First-principles data

At the r2SCAN0 level, CsBF4 (caesium tetrafluoroborate) in F-43m shows an energy of formation of -3.33 eV/atom. Experimentally, CsBF4 (Pnma) has a formation enthalpy of -1888 kJ/mol (298.15 K, National Bureau of Standards critical evaluation of thermochemical measurements).

According to r²SCAN, M'-LuTaO4 in P2/c has a density of 9.74 g/cm³ and an energy above competing phases of -63 meV/atom. Measurements on LuTaO4 (phase not stated) find a density of 9.75 g/cm³.

According to r2SCAN+U, Cd2UF8 in I-42m (remark: the magnetic order is undecided) has a largest atomic moment of 1.66 μB, a magnetisation of 0.14 T and a lead of parallel spins over the best other order of 0.0 meV per magnetic atom.

At the r²SCAN level, LaZnSb2 in P4/nmm shows a bulk modulus of 55 GPa.